| compound | space group | system | theory | remark | result | experimental value |
|---|---|---|---|---|---|---|
| In2AsSb | P-4m2 | - | DFT (PBEsol) | - | C44 29.74 GPa; ν<sub>H</sub> 0.296; Vickers hardness H<sub>V</sub> from an empirical formula 3.447 GPa; longitudinal sound velocity v<sub>l</sub> (polycrystalline) 3.740 km s⁻¹; transverse wave speed c<sub>T</sub> in a polycrystalline solid 2.011 km s⁻¹; elastic-constant Debye temperature T<sub>D</sub> 212.0 K | - |
| tetragonal CsBaClBr<sub>2</sub> | P4/mmm, tetragonal | at the lattice parameters of CsPbClBr<sub>2</sub> | MACE-MPA-0+D3(BJ) (machine-learned potential) | - | C44 1.30 GPa | - |
| CsCl-type RuTi | - | - | DFT (PBEsol) | - | C44 93.74 GPa; ν<sub>H</sub> 0.287; longitudinal sound velocity v<sub>l</sub> (polycrystalline) 6.675 km s⁻¹; transverse wave speed c<sub>T</sub> in a polycrystalline solid 3.647 km s⁻¹; elastic-constant Debye temperature T<sub>D</sub> 500.8 K | - |
| cubic LiIrIn<sub>2</sub> | Fm-3m, cubic | - | DFT-LDA | - | C44 79.00 GPa; ν<sub>H</sub> 0.345; longitudinal sound velocity v<sub>l</sub> (polycrystalline) 4.140 km s⁻¹; transverse wave speed c<sub>T</sub> in a polycrystalline solid 2.013 km s⁻¹; elastic-constant Debye temperature T<sub>D</sub> 265.3 K | - |
| tetragonal KLiO | I4/mmm, tetragonal | - | PET-OMAD-S (machine-learned potential) | - | C44 4.95 GPa; ν<sub>H</sub> 0.368; longitudinal sound velocity v<sub>l</sub> (polycrystalline) 4.806 km s⁻¹; transverse wave speed c<sub>T</sub> in a polycrystalline solid 2.200 km s⁻¹; elastic-constant Debye temperature T<sub>D</sub> 274.2 K | - |
| wurtzite AlP | - | - | CHGNet 0.3.0 (machine-learned potential) | - | C44 8.05 GPa; ν<sub>H</sub> 0.451; Vickers hardness H<sub>V</sub> from an empirical formula 1.249 GPa; longitudinal sound velocity v<sub>l</sub> (polycrystalline) 6.351 km s⁻¹; transverse wave speed c<sub>T</sub> in a polycrystalline solid 1.896 km s⁻¹; elastic-constant Debye temperature T<sub>D</sub> 233.5 K | AlP (F-43m): Debye temperature 687 K (300 K); AlP (zincblende, F-43m): Vickers hardness 9.4 GPa |
| rhombohedral YAlN<sub>2</sub> | R-3m, rhombohedral | - | PET-MAD-S 1.6 (machine-learned potential) | - | C44 115.6 GPa | - |
| trigonal SnSi<sub>7</sub>C<sub>8</sub> | P3m1, trigonal | - | MACE-MPA-0 (machine-learned potential) | - | C44 114.0 GPa; ν<sub>H</sub> 0.221; Vickers hardness H<sub>V</sub> from an empirical formula 21.20 GPa; longitudinal sound velocity v<sub>l</sub> (polycrystalline) 10.15 km s⁻¹; transverse wave speed c<sub>T</sub> in a polycrystalline solid 6.077 km s⁻¹; elastic-constant Debye temperature T<sub>D</sub> 893.9 K | - |
| cubic NbIr<sub>3</sub> | Pm-3m, cubic | - | DFT (PBE) | - | C44 246.5 GPa; ν<sub>H</sub> 0.235; longitudinal sound velocity v<sub>l</sub> (polycrystalline) 5.650 km s⁻¹; transverse wave speed c<sub>T</sub> in a polycrystalline solid 3.325 km s⁻¹; elastic-constant Debye temperature T<sub>D</sub> 444.1 K | - |
| trigonal HgZn<sub>5</sub>Se<sub>3</sub>Te<sub>3</sub> | P3m1, trigonal | - | DFT (PBEsol) | doubtful | C44 18.13 GPa; ν<sub>H</sub> 0.337; longitudinal sound velocity v<sub>l</sub> (polycrystalline) 3.602 km s⁻¹; transverse wave speed c<sub>T</sub> in a polycrystalline solid 1.784 km s⁻¹; elastic-constant Debye temperature T<sub>D</sub> 201.1 K | - |
| tetragonal FePd<sub>3</sub>Co<sub>3</sub>Al | P-4m2, tetragonal | - | EAM (force field) | - | C44 77.23 GPa | - |
| tetragonal ZnSn<sub>7</sub>O<sub>8</sub> | I4mm, tetragonal | - | MACE-MPA-0+D3(BJ) (machine-learned potential) | - | C44 15.67 GPa; ν<sub>H</sub> 0.345 | - |
| trigonal LiInTe<sub>2</sub> | P3m1, trigonal | - | MACE-MPA-0 (machine-learned potential) | - | C44 8.04 GPa; ν<sub>H</sub> 0.300; longitudinal sound velocity v<sub>l</sub> (polycrystalline) 2.693 km s⁻¹; transverse wave speed c<sub>T</sub> in a polycrystalline solid 1.440 km s⁻¹; elastic-constant Debye temperature T<sub>D</sub> 148.2 K | - |
| rhombohedral AgCrSSe | R3m, rhombohedral | - | MACE-MPA-0 (machine-learned potential) | - | C44 17.57 GPa | - |
| rhombohedral Ru<sub>4</sub>CSi<sub>3</sub> | R3, rhombohedral | - | PET-OMAD-S (machine-learned potential) | - | C44 74.77 GPa; ν<sub>H</sub> 0.319; longitudinal sound velocity v<sub>l</sub> (polycrystalline) 6.346 km s⁻¹; transverse wave speed c<sub>T</sub> in a polycrystalline solid 3.272 km s⁻¹; elastic-constant Debye temperature T<sub>D</sub> 472.0 K | - |
| 4H diamond (C) | - | - | MACE-MPA-0 (machine-learned potential) | - | C44 356.7 GPa; ν<sub>H</sub> 0.107; Vickers hardness H<sub>V</sub> from an empirical formula 63.06 GPa; longitudinal sound velocity v<sub>l</sub> (polycrystalline) 16.56 km s⁻¹; transverse wave speed c<sub>T</sub> in a polycrystalline solid 10.99 km s⁻¹; elastic-constant Debye temperature T<sub>D</sub> 1996 K | C (Fd-3m): transverse speed of sound 12.35 km/s (295 K, Voigt-Reuss-Hill average of measured elastic constants), Debye temperature 2250 K (compiled low-temperature limit); C (diamond, Fd-3m): Poisson's ratio 0.07 (298 K), Vickers hardness 10000 kgf/mm² (natural), longitudinal speed of sound 18 km/s (293 K) |